crystal; space group; system; theory; remark; calculated bandgap energy [eV]; measured
Li2TaPO6; No. 146; -; r2SCAN; -; 3.8; -
HfSSe; P3m1; -1% biaxial strain in the (0001) plane; GW (G0W0 from PBE); -; 1.1; -
RbWP2F; No. 123; -; PBE; -; 0.0; -
NaGaO2; No. 156; -; PBE+D3; -; 0.2; -
Ge4SSe3; No. 6; -3% biaxial (001) strain at constant perpendicular cell length; HSE06@PBE; -; 0.5; GeS0.25Se0.75 (alloy, Pnma): band gap = 1.27 eV (nanostructure, diffuse reflectance)
2H-SiC; -; -1.5% strain along the [11-20] axis, no transverse cell relaxation; PBE0@PBE; -; 3.7; unstrained SiC (2H, P63mc): band gap = 3.2 eV
Cd3HgSe4; No. 6; -; PBEsol; doubtful: the gap is so narrow that the bands may be crossed or inverted; 0.1; -
CdSnTe2; No. 99; -; rVV10; -; 0.0; -
Ag9Au5; No. 156; -; PBE; -; 0.0; -
NaBaCeSbO6; No. 216; -; PBE0; -; 4.8; -
Pb5CdTe6; No. 12; +2% strain along the [100] axis, no transverse cell relaxation; PBEsol; -; 0.3; -
In4As3Sb; No. 8; -; RPBE; -; 0.0; -
Cd2MnO4; No. 69; at a pressure of 5 GPa; revPBE; doubtful: so small a gap may close between the k-points; 0.0; -
α-BiFeO3; -; at a pressure of 7.5 GPa; PBE; -; 0.8; -
In2Sb2PAs3; Pmm2; +1.12% shear strain between [010] and [001]; r2SCAN; -; 0.0; -
As2Se3; -; sheet, +2.4% uniaxial strain in its plane, at right angles to a shortest lattice vector, other dimensions held; PBE; -; 0.6; -
1T-VCl2; -; -; r2SCANh; not the ground state; 3.5; -
cuprite (Cu2O); -; at a pressure of 6 GPa; PBE; -; 0.6; Cu2O (Pn-3m) at ambient pressure: band gap = 2.1 eV (direct)
CdHg3STe3; No. 25; -; HSE03; doubtful: the step to a band edge, which was taken from another method's bands, may not hold here; 0.0; -
Ba2Zn3As2O2; No. 139; at the lattice parameters of Sr2Zn3As2O2; PBEsol; doubtful: the gap is so narrow that the bands may be crossed or inverted; 0.1; -
CaAl2TiO6; No. 155; -; rSCAN; -; 2.5; -
Li2GeMoO6; No. 148; -; optB88-vdW; -; 2.4; -
EuGe2-type BaSi2; -; -4.5% biaxial (0001) strain at constant perpendicular cell length; r2SCAN; -; 0.0; unstrained BaSi2 (Pnma): band gap = 1.24 eV (diffuse reflectance)
PbAl2TiO6; I-42m; -; LAK; -; 1.2; -
beta-Si3N4; No. 176; +1.2% (0001) biaxial strain; HSE06@PBE; -; 5.9; unstrained Si3N4 (amorphous): band gap = 5.0 eV (approximate value)
RbAu; Pm-3m; -; HSE06; -; 0.4; -
K2PdC2; No. 164; +2.4% strain along the [0001] axis, no transverse cell relaxation; HSE06; -; 2.4; K2PdC2 (P-3m1): optical gap = 2.55 eV (at the absorption edge's inflection point, at an unstated temperature, by diffuse reflectance, on a powder)
FeBr2; No. 136; -; rev-vdW-DF2; not the ground state; 0.0; -
AuAg12In3; No. 47; -0.8% [010] uniaxial strain; LDA; -; 0.0; -
ScTaO4; No. 115; -; GW (G0W0 from PBE); -; 4.0; -
RbKTiCl6; No. 216; -; LDA+U; -; 2.3; -
Mn2AlB2 MAB phase; No. 65; -; r2SCAN; -; 0.0; band gap = 0 eV (metallic, no gap)